At the DFT-PBEsol level, Al3CoIr2 (P4/mmm) shows an energy of formation of -0.83 eV per atom.
At the DFT-r2SCAN level, Ca2Hf3O8 (C2/m) (sheared by +2.25% between the [100] and [010] axes) shows a static permittivity of 14.6.
At the DFT-r2SCAN level, HfRhPt (P63/mmc) shows a density of 16.21 g/cm³, a mean distance to the nearest neighbour of 2.659 Å, a lattice constant a of 4.526 Å, a lattice constant c of 5.502 Å and a mean distance from the Hf site to its 11 nearest neighbours of 2.824 Å.
At the DFT-PBEsol level, MgYPdAu (F-43m) shows an energy of formation of -0.77 eV per atom.
According to DFT-r2SCAN, AlCo2Si (Immm) has a density of states within about 0.4 eV of the Fermi level of 0.265 states/eV per atom, a spin polarisation near the Fermi level of 55.64 % and a largest spin moment on one atom of 0.729 μB.
According to DFT-HSE06, AlCa3O (Pm-3m) (uniaxial [110] strain of +0.5%) has a lowest optical phonon at the zone centre (negative if imaginary) of 151.8 cm⁻¹.
At the PET-OMat-S (machine-learned potential) level, Co4IrNi3 (C222) shows a shear modulus (Hill average) of 97.01 GPa, a Young's modulus (Hill average) of 246.1 GPa, a highest zone-centre vibration of the computed cell of 259.9 cm⁻¹, an energy of mixing from IrCo and NiCo in the I41/amd structure of 12.72 meV/atom, a Poisson's ratio (Hill average) of 0.268 and a longitudinal speed of sound in a polycrystal of 5.278 km/s.
At the PET-OMat-S (machine-learned potential) level, InTm2 (P63/mmc) (under 4 GPa) shows a volume of 25.4 Å³ per atom. As measured, InTm2 (P63/mmc) at ambient pressure has a volume of 26.58 Å³/atom (diffraction).
According to PET-OMAD-S (machine-learned potential), Ga3Mg2SiY6 (I4mm) has an energy of formation of -0.47 eV per atom.
According to WC, AgZn2Zr (Fm-3m) has a density of states within about 0.2 eV of the Fermi level of 0.466 states/eV per atom and a mean Fermi velocity of 4.952 10⁵ m/s.
At the BEEF-vdW level, Ta2PtPd (Cmmm) (remark: without LO-TO splitting) shows a top optical phonon of 196 cm⁻¹.
According to DFT-r2SCAN, Bi2InO6Sc (R3) has a static permittivity of 33.7.
At the DFT-r2SCAN level, Gd2N (R-3m) shows a net moment of 5.07 μB per atom.
At the DFT-PBEsol level, ordered In0.375Ga0.625P0.25As0.75 (R3m) (under 3 GPa) shows a lowest optical phonon at the zone centre (negative if imaginary) of 24.63 cm⁻¹.
According to PET-OMAD-S (machine-learned potential), T′-La2CuO4 (I4/mmm) (+1% biaxial strain in the (001) plane) has an energy relative to the unstrained cell of 2.670 meV/atom and a mean in-plane stress, positive in tension of 2.998 GPa.
According to DFT-r2SCAN, Mg3PbSe6Zn2 (Cm) has a mean electron mass of 1.70 electron masses.
At the rMS-RPBEl level, NbO (Pm-3m) shows a volume of 12.6 Å³ per atom. When it is measured, the volume is 12.44 Å³/atom (diffraction).
According to PET-MAD-S 1.6 (machine-learned potential), GaP2Y (P-4m2) (remark: doubtful: the cell is unstable against strain in DFT) has an elastic constant C11 of 105.9 GPa, an elastic constant C12 of 28.30 GPa, an elastic constant C13 of 54.86 GPa, an elastic constant C33 of 112.8 GPa and an elastic constant C44 of -20.87 GPa.
According to PET-OMat-S (machine-learned potential), Ta5Ru (C2/m) (+3% uniaxial strain along [010], other dimensions held) (remark: without LO-TO splitting) has a top optical phonon of 185 cm⁻¹.
According to DFT-PBEsol, ordered Hf2Se0.5S0.5 (P-6m2) has an energy of formation of -0.98 eV per atom.
According to DFT-r2SCAN, C6Si3TaTi2 (P3m1) has a volume of 11.9 Å³ per atom.
At the DFT-r2SCAN level, O4SrW (P2/c) (remark: doubtful: it includes the strain energy of another functional's geometry) shows an energy relative to the I41/a structure of 60.05 meV/atom.
According to DFT-PBEsol, InIrRuSn (Imm2) has a density of states within about 0.4 eV of the Fermi level of 0.585 states/eV per atom and a highest zone-centre vibration of the computed cell of 200.2 cm⁻¹.
At the DFT-r2SCAN level, Si3Ge2Sn (I-4m2) (+2.4% uniaxial strain along [001]) shows a mean transverse strain of -0.622 %.